DFT results

| formula | symmetry | system | theory | remark | result | measured |
|---|---|---|---|---|---|---|
| Mg3Au2Ag | P4/mmm, no. 123 | - | AM05 | - | density of electronic states g(E) within roughly 0.2 eV on either side of the Fermi level 0.286 states/eV per atom | - |
| SrSnO3 | Pm-3m, no. 221 | P = 10 GPa | r²SCAN | - | atomic volume 12.7 Å^3/atom | SrSnO3 (Pnma) at ambient pressure: volume = 13.13 Å³/atom (diffraction) |
| Ru2Co3Ag | P4/mmm, no. 123 | - | MACE-MPA-0 (machine-learned potential) | - | atomic volume 13.1 Å^3/atom | - |
| Sr3In4O9 | R32, no. 155 | - | GGA-PBEsol | - | isotropic shear modulus μ (Hill approximation) 40.13 GPa; aggregate Young's modulus Y (VRH) 108.6 GPa; elastic tensor component C11 202.7 GPa; elastic tensor component C12 106.1 GPa; elastic tensor component C13 66.36 GPa; elastic tensor component C33 227.8 GPa | - |
| ordered Al0.5In1.5SiS | C2, no. 5 | - | r²SCAN | - | heat of formation -0.33 eV per atom | - |
| TaNb | Fd-3m | - | HSE | - | bulk elastic modulus 189 GPa | - |
| NaAlSnS4 | I-4, no. 82 | - | HSE | - | density 2.688 g/cc; average nearest-neighbour interatomic distance 2.353 angstrom; unit-cell parameter a 6.291 angstrom; unit cell dimension c 9.271 angstrom; mean bond length between the Na site and its 4 nearest neighbours 2.795 angstrom | - |
| Al2O3 | P63/mmc, no. 194 | - | r2SCAN0 | - | calculated electronic band gap 7.48 eV | Al2O3 (α, R-3c): band gap = 8.8 eV (300 K) |
| WMo2Se2Te4 | P3m1, no. 156 | +2% equibiaxial strain in (0001), other strain components zero | r2SCAN+rVV10+SOC | - | strain energy 10.54 meV atom⁻¹; mean in-plane normal stress in the tension-positive convention 3.292 GPa | - |
| Ba2CdIn2O6 | C2/m, no. 12 | - | HSE | - | conduction-band effective mass 0.38 mₑ | - |
| Ag2GeS2Te | Cmc21, no. 36 | - | HSE | - | calculated electronic band gap 1.43 eV | - |
| HfRuCuSi2 | I-4m2 | - | GGA-PBEsol | - | calculated electronic band gap 0.00 eV | - |
| Sr2MgIn3 | Cm, no. 8 | - | DFT-LDA | doubtful: it includes the strain energy of another functional's geometry | heat of formation -0.46 eV per atom | - |
| TcAgF6 | R-3, no. 148 | - | GGA-PBEsol | - | density of electronic states g(E) within roughly 0.2 eV on either side of the Fermi level 1.739 states/eV per atom; isotropic shear modulus μ (Hill approximation) 6.97 GPa; aggregate Young's modulus Y (VRH) 17.77 GPa; elastic tensor component C11 20.04 GPa; elastic tensor component C12 4.99 GPa; elastic tensor component C13 11.84 GPa | - |
| MgB2Se2S2 | Cm, no. 8 | - | HSE | - | calculated electronic band gap 2.62 eV | - |
| RbZnSbCl6 | P312, no. 149 | - | AM05 | - | calculated minimum vertical band gap 3.455 eV | - |